{"compound": "Rb₂Zn₂OS₂", "space_group": "C2/m, No. 12", "system": "neutral Zn-site vacancy, 28-site supercell", "method": "HISS", "calculated largest energy gap near the Fermi level [eV]": 1.910, "calculated E_LUMO − E_HOMO [eV]": 0.796, "net spin magnetization integrated over the cell [μ_B]": 2, "highest spin moment of any atom [μ_B]": 0.806}
{"compound": "rubidium hafnium fluoride Rb₂HfF₆", "space_group": "P3̄m1, No. 164", "method": "DFT-PBEsol", "calculated largest energy gap near the Fermi level [eV]": 7.288, "calculated E_LUMO − E_HOMO [eV]": 7.288}
{"compound": "CaB₂GeO₆", "space_group": "R3̄, No. 148", "system": "Ga on the Ge site, site fraction 1/4", "method": "DFT-r2SCAN", "calculated largest energy gap near the Fermi level [eV]": 5.362, "calculated E_LUMO − E_HOMO [eV]": 0.000}
{"compound": "La₂OS₂", "space_group": "Ibam, No. 72", "system": "P on the O site, site fraction 1/6", "method": "DFT-HSE06", "calculated largest energy gap near the Fermi level [eV]": 1.127, "calculated E_LUMO − E_HOMO [eV]": 0.000}
{"compound": "potassium thorium gold telluride K₂ThAu₂Te₄", "space_group": "C2/m, No. 12", "system": "neutral Th-site vacancy, 36-site supercell", "method": "DFT-HSE06", "calculated largest energy gap near the Fermi level [eV]": 0.826, "calculated E_LUMO − E_HOMO [eV]": 0.000}
{"compound": "K₂Ca₂SbBi", "space_group": "P4mm, No. 99", "system": "neutral Sb antisite on the Bi site, 24-site supercell", "method": "DFT (LDA)", "calculated largest energy gap near the Fermi level [eV]": 1.141, "calculated E_LUMO − E_HOMO [eV]": 1.141}
{"compound": "sodium calcium cobalt hydride NaCaCoH₆", "space_group": "F4̄3m, No. 216", "system": "neutral Na-site vacancy, 36-site supercell", "method": "DFT-HSE06", "calculated largest energy gap near the Fermi level [eV]": 2.682, "calculated E_LUMO − E_HOMO [eV]": 0.000, "net spin magnetization integrated over the cell [μ_B]": 1, "highest spin moment of any atom [μ_B]": 0.307}
{"compound": "KTl intermetallic", "space_group": "Cmce, No. 64", "method": "HISS", "calculated largest energy gap near the Fermi level [eV]": 0.435, "calculated E_LUMO − E_HOMO [eV]": 0.435}
{"compound": "strontium hafnium tin oxide Sr₂HfSnO₆", "space_group": "P2₁/c, No. 14", "system": "Nb on the Hf site, site fraction 1/4", "method": "rev-vdW-DF2", "calculated largest energy gap near the Fermi level [eV]": 3.622, "calculated E_LUMO − E_HOMO [eV]": 0.151}
{"compound": "Lu₂C₃N₆", "space_group": "R32, No. 155", "system": "As on the N site, site fraction 1/18", "method": "DFT-PBEsol", "calculated largest energy gap near the Fermi level [eV]": 2.540, "calculated E_LUMO − E_HOMO [eV]": 2.540}
{"compound": "ordered Zn₂Sn₀.₅Ge₀.₅O₄", "space_group": "C2/m, No. 12", "method": "DFT-r2SCAN", "calculated largest energy gap near the Fermi level [eV]": 1.688, "calculated E_LUMO − E_HOMO [eV]": 1.688}
{"compound": "barium bismuth niobium oxide Ba₂BiNbO₆", "space_group": "C2/m, No. 12", "method": "DD-RSH-CAM+SOC", "calculated largest energy gap near the Fermi level [eV]": 3.327, "calculated E_LUMO − E_HOMO [eV]": 3.327, "experiment": "Ba2BiNbO6 (double perovskite, R-3): band gap 2.8 eV (film, 300 K, UV-vis-NIR absorption)"}
{"compound": "AgAlS2", "space_group": "Pna21", "system": "Se substituting for S (site 2 of 2), 1 in 16", "method": "DFT-HSE06", "calculated largest energy gap near the Fermi level [eV]": 3.181, "calculated E_LUMO − E_HOMO [eV]": 3.181, "experiment": "undoped AgAlS2 (chalcopyrite, I-42d): band gap 3.13 eV"}
{"compound": "rhombohedral Bi₂Se₃", "system": "Sr on the Bi site, site fraction 1/14", "method": "rev-vdW-DF2", "calculated largest energy gap near the Fermi level [eV]": 0.580, "calculated E_LUMO − E_HOMO [eV]": 0.000, "experiment": "undoped Bi2Se3 (rhombohedral, R-3m): band gap 0.3 eV (single crystal)"}
{"compound": "barium lanthanum tantalum oxide Ba₂LaTaO₆", "space_group": "R3̄, No. 148", "system": "Ce on the La site, site fraction 1/4", "method": "DD-PBE0", "calculated largest energy gap near the Fermi level [eV]": 3.135, "calculated E_LUMO − E_HOMO [eV]": 2.493, "net spin magnetization integrated over the cell [μ_B]": 1, "highest spin moment of any atom [μ_B]": 0.975}
{"compound": "SrBiAsO₅", "space_group": "P1̄, No. 2", "system": "neutral Sr-site vacancy, 32-site supercell", "method": "PBE0", "calculated largest energy gap near the Fermi level [eV]": 3.332, "calculated E_LUMO − E_HOMO [eV]": 1.363, "net spin magnetization integrated over the cell [μ_B]": 2, "highest spin moment of any atom [μ_B]": 0.340}
{"compound": "Cu₂HgBr₃I", "space_group": "P1, No. 1", "system": "Se on the I site, site fraction 1/5", "method": "DFT-r2SCAN", "calculated largest energy gap near the Fermi level [eV]": 0.579, "calculated E_LUMO − E_HOMO [eV]": 0.000}
{"compound": "wolframite-type ScTaO₄", "system": "Mo on the Ta site, site fraction 1/4", "method": "DFT (LDA)", "calculated largest energy gap near the Fermi level [eV]": 2.473, "calculated E_LUMO − E_HOMO [eV]": 0.149}
{"compound": "thallium copper selenide TlCuSe", "space_group": "P4/nmm, No. 129", "system": "neutral Se antisite on the Tl site, 24-site supercell", "method": "LC-ωPBE", "calculated largest energy gap near the Fermi level [eV]": 2.408, "calculated E_LUMO − E_HOMO [eV]": 0.000, "experiment": "TlCuSe (P4/nmm): band gap 0.56 eV (polycrystal, doped, Arrhenius fit of Hall carrier density)"}
{"compound": "MgBeSi₂As₄", "space_group": "I4̄, No. 82", "system": "neutral Mg antisite on the Be site, 64-site supercell", "method": "evGW0@r2SCAN", "calculated largest energy gap near the Fermi level [eV]": 1.652, "calculated E_LUMO − E_HOMO [eV]": 1.652}
{"compound": "indium aluminum antimonide In₂Al₅Sb₇", "space_group": "I4̄m2, No. 119", "system": "neutral In-site vacancy, 28-site supercell", "method": "DFT-HSE06", "remark": "doubtful: the moment doesn't fit the electron count, so bands are partly filled on this k-mesh", "calculated largest energy gap near the Fermi level [eV]": 0.885, "calculated E_LUMO − E_HOMO [eV]": 0.000, "net spin magnetization integrated over the cell [μ_B]": 0.750, "highest spin moment of any atom [μ_B]": 0.077}
{"compound": "CaIrO3-type MgGeO₃", "method": "M05", "calculated largest energy gap near the Fermi level [eV]": 5.848, "calculated E_LUMO − E_HOMO [eV]": 5.848, "experiment": "MgGeO3 (Pbca): optical gap 5.68 eV (polycrystal, 295 K, diffuse reflectance)"}
{"compound": "Cd3Zn3SeTe5", "space_group": "P3m1", "system": "neutral Te vacancy (site 4 of 5), 36-atom cell", "method": "HSE06@PBE", "calculated largest energy gap near the Fermi level [eV]": 1.015, "calculated E_LUMO − E_HOMO [eV]": 1.015}
{"compound": "As₂S₂Se", "system": "2D sheet", "method": "DFT-HSE06", "calculated largest energy gap near the Fermi level [eV]": 2.984, "calculated E_LUMO − E_HOMO [eV]": 2.984}